First-principles data

We ran r2SCAN+rVV10 on Pt4SnS6 [#166] and found that its modulus of elasticity in shear is 24 GPa and its E is 61 GPa.
We ran r2SCAN on Ru2TiSi [#225] and found that its modulus of elasticity in shear is 149 GPa and its E is 377 GPa.
We ran r2SCAN on ZnSnSb2 [#155] and found that its modulus of elasticity in shear is 14 GPa and its E is 38 GPa.
We ran PBEsol on KNb3O6F3 [#5] and found that its modulus of elasticity in shear is 72 GPa and its E is 185 GPa.
When Tl2Ta3NbO11 [C2/c] is calculated with r2SCAN, the modulus of elasticity in shear is 53 GPa and the E is 146 GPa.
We ran r2SCAN on K2SnNb3O9 [Pmm2] and found that its modulus of elasticity in shear is 85 GPa and its E is 213 GPa.
We ran r2SCAN on CaTa2O6 [#62] and found that its modulus of elasticity in shear is 85 GPa and its E is 213 GPa.
When Sn2SbAs3 [Imm2] is calculated with r2SCAN+rVV10, the modulus of elasticity in shear is 29 GPa and the E is 75 GPa.
We ran r2SCAN on MgZrTi2N4 [#123] and found that its modulus of elasticity in shear is 191 GPa and its E is 458 GPa.
When Sc4O5 [#87] is calculated with r2SCAN, the modulus of elasticity in shear is 103 GPa and the E is 258 GPa.
When Zr2B2N [R-3m] is calculated with r2SCAN, the modulus of elasticity in shear is 199 GPa and the E is 472 GPa.
We ran r2SCAN+rVV10 on ScTe [Fm-3m] and found that its modulus of elasticity in shear is 33 GPa and its E is 86 GPa.
We ran r2SCAN+rVV10 on NaBiSe2 [#15] and found that its modulus of elasticity in shear is 20 GPa and its E is 48 GPa.
When Sc3Os3Ge2B [#189] is calculated with r2SCAN, the modulus of elasticity in shear is 119 GPa and the E is 294 GPa.
We ran r2SCAN on tetragonal Zn3P2 and found that its modulus of elasticity in shear is 39 GPa and its E is 100 GPa. In the lab, Zn3P2 (P42/nmc) shows a Young's modulus of 76.4 GPa (polycrystal, ultrasonic wave velocities).
When Sc3Ir4Al [#123] is calculated with PBEsol, the modulus of elasticity in shear is 91 GPa and the E is 237 GPa.
When NaCa2C6S2 [R3m] is calculated with PBEsol, the modulus of elasticity in shear is 49 GPa and the E is 122 GPa.
When Lu2Si2O7 [#14] is calculated with r2SCAN, the modulus of elasticity in shear is 74 GPa and the E is 191 GPa. In the lab, Lu2Si2O7 (beta (type C), C2/m) shows a Young's modulus of 198 GPa (ceramic, 300 K, nanoindentation).
We ran r2SCAN+rVV10 on BeSeO4 [#82] and found that its modulus of elasticity in shear is 30 GPa and its E is 70 GPa.
When Mg4Sc2Zr3N9 [Immm] is calculated with r2SCAN, the modulus of elasticity in shear is 134 GPa and the E is 328 GPa.
We ran r2SCAN on K2Ge2TaNbO10 [#33] and found that its modulus of elasticity in shear is 44 GPa and its E is 109 GPa.
When PbPtSe3 [#11] is calculated with r2SCAN+rVV10, the modulus of elasticity in shear is 18 GPa and the E is 47 GPa.
When BiScO4 [P2/c] is calculated with r2SCAN+rVV10, the modulus of elasticity in shear is 68 GPa and the E is 179 GPa.
When Ag2In2Te3S [#5] is calculated with r2SCAN+rVV10, the modulus of elasticity in shear is 14 GPa and the E is 37 GPa.